Simulation summary

Within DFT (LDA), Ga₂InSb₃ (space group P3m1, #156) (remark: doubtful) is found to have an elastic stiffness coefficient c44 of 25.25 GPa, a Poisson's ratio (Hill) of 0.278, an empirically estimated Vickers hardness of 4.061 GPa, a polycrystalline P-wave velocity of 3.899 km/s, a transverse elastic wave velocity in the polycrystal of 2.161 km/s and a Debye characteristic temperature from elastic data of 231.2 K.

Within TPSS, RbOH (space group Cmcm) (+1.5% shear strain between [010] and [001]) (remark: doubtful: it relaxed to a cell whose proportions differ from the given one's by over 8%) is found to have an electron band mass of 0.52 mₑ.

Within PET-OMAD-S+D3(BJ) (machine-learned potential), ZnK₄P₂ (space group C222₁, #20) ((001) biaxial strain, ε = +4.5%) is found to have a mean atomic volume of 30.3 Å³ per atom. Measurements on unstrained ZnK4P2 (R-3m) find a volume of 34.53 Å³/atom (diffraction).

Pb2HfNbO6 (space group Fm-3m) was studied in PET-OMAD-S (machine-learned potential), where its mean atomic volume equals 13.5 Å³ per atom.

MoHfAg₂O₆ (space group R3̄, #148) was studied in PET-OMAD-S (machine-learned potential), where its Hill shear modulus equals 63.77 GPa, its Hill-averaged Young's modulus equals 171.3 GPa, its Poisson's ratio (Hill) equals 0.343, its polycrystalline P-wave velocity equals 5.721 km/s, its transverse elastic wave velocity in the polycrystal equals 2.798 km/s and its Debye characteristic temperature from elastic data equals 409.3 K.

Within HSE06@PBE, ZrSiC₂ (space group R3m, #160) ((0001) biaxial strain, ε = +3.6%) is found to have a theoretical band-gap energy of 1.99 eV.

Within PET-OMat-S (machine-learned potential), Ni₂CoTeO₆ (space group R3, #146) ((0001) biaxial strain, ε = +3%) is found to have an energy difference ΔE with respect to the unstrained lattice of 17.97 meV/atom and a direction-averaged in-plane stress σ_ip (positive for tension) of 8.585 GPa.

Within DFT-PBE, NiPdGe (space group P3m1, #156) is found to have a ρλ along the c-axis of 11.62 10⁻¹⁶ Ω m².

Within MACE-MPA-0 (machine-learned potential), TiZr2Se6 (space group Immm) is found to have a formation energy of -0.94 eV atom⁻¹.

Within AM05, Bi₂ScNaAs₂ (space group Pmm2, #25) is found to have a formation energy of -0.42 eV atom⁻¹.

Within MEAM (force field), L12 Ni₃Pt (remark: without LO-TO splitting) is found to have a highest Γ-point phonon frequency of 277 cm⁻¹.

Within DFT (LDA), YFe4Al8 (space group I4/mmm) is found to have a DOS within ~0.4 eV of E_F of 0.628 states/eV per atom, a spin polarization P close to the Fermi level of -16.96 % and a maximum local spin moment of 1.200 μB.

Within DFT-PBE, In₂Co₄SmSi₄ (space group I4̄2m, #121) is found to have a formation energy of -0.47 eV atom⁻¹.

cubic ZrO₂ (at p = 10 GPa) was studied in DFT-PBE, where its low-frequency dielectric constant equals 36.4. As measured, ZrO2 (cubic, Fm-3m) at ambient pressure has a static permittivity of 27.2.

ZnMgO₂ (space group P3m1, #156) (P3m1 atomic arrangement with 12% mixed pairs) was studied in DFT-PBE, where its theoretical band-gap energy equals 1.25 eV. As measured, ZnMgO2 (alloy, P63mc) has a band gap of 4.5 eV (film).

Within DFT-PBE, HfCrW (space group Imma) is found to have a mean atomic volume of 16.6 Å³ per atom.

In₅P₃Bi₂ (space group I4̄m2, #119) was studied in DFT-PBEsol, where its elastic stiffness coefficient c44 equals 23.75 GPa, its Poisson's ratio (Hill) equals 0.320, its polycrystalline P-wave velocity equals 3.613 km/s, its transverse elastic wave velocity in the polycrystal equals 1.857 km/s and its Debye characteristic temperature from elastic data equals 199.5 K.

Within DFT-r2SCAN, ZrHfSiN₃ (space group P3m1, #156) is found to have a DOS within ~0.2 eV of E_F of 0.328 states/eV per atom.

Pb₂Pd₃Pt₅Ge₂ (space group Pmm2, #25) (at p = 4.5 GPa) was studied in DFT-PBE, where its mean atomic volume equals 17.3 Å³ per atom.

Within DFT (LDA), ZrHfO₄ (space group Pc, #7) (under biaxial strain of -2.4% in the (001) plane, other dimensions fixed) is found to have a theoretical minimum vertical band gap of 4.127 eV.

Mo₂WS₆ (space group Cm, #8) was studied in PBE+D3(BJ), where its shortest Mo–neighbor distance in the first coordination shell equals 2.397 angstrom and its distance from molybdenum to the furthest atom in its first coordination sphere equals 2.408 angstrom.

Li2Mn3NbO8 (space group C2/m) was studied in PET-OMat-S (machine-learned potential), where its mean atomic volume equals 11.5 Å³ per atom.

Cd₃SSeTe (space group P3m1, #156) ((0001) biaxial strain, ε = -1.5%) was studied in SCAN, where its mean atomic volume equals 28.8 Å³ per atom.

Within GLLB-SC, CuPt-ordered GaInP₂ ((101̄0) biaxial strain, ε = -1.2%) is found to have a theoretical band-gap energy of 1.24 eV. Experimentally, unstrained GaInP2 (CuPt-ordered, R3m) has a band gap of 1.8 eV (298 K, spontaneously ordered sample, approximate value).

AlGaIn₅N₇ (space group R3m, #160) was studied in DFT-PBE, where its mean atomic volume equals 14.7 Å³ per atom.

Within PBE+D3, AlInCu₂S₄ (space group I4̄, #82) (using the Cu₂InAlSe₄ cell parameters) (remark: doubtful: the gap is so narrow that the bands may be crossed or inverted) is found to have a theoretical minimum vertical band gap of 0.040 eV.

B₂AlP₂As (space group P3m1, #156) was studied in DFT-PBE (remark: doubtful), where its electron band mass equals 0.38 mₑ.

Within r²SCAN+D3(BJ), Sr₂BaGe₃O₉ (space group P4/mmm, #123) ((110) biaxial strain, ε = +4.5%) is found to have a theoretical band-gap energy of 0.00 eV.

c-BN (under uniaxial strain of +3% in the [111] direction, other dimensions fixed) was studied in DFT-PBEsol, where its average distance from each atom to its closest neighbor equals 1.566 angstrom, its shortest B–neighbor distance in the first coordination shell equals 1.566 angstrom and its distance from boron to the furthest atom in its first coordination sphere equals 1.608 angstrom.

Within r²SCAN+rVV10, Mo₂Ta₂SeTe₇ (space group Pm, #6) is found to have a formation energy of -0.40 eV atom⁻¹.

SnSi₃O₈ (space group Immm, #71) was studied in DFT (LDA), where its harmonic mean of the directional hole effective masses equals 1.354 mₑ.

AlInPSb (space group Pmm2, #25) (using the GaAlPSb cell parameters) was studied in PET-OMat-S (machine-learned potential), where its min. optical phonon freq. at Γ (imag. as negative) equals 47.00 cm⁻¹.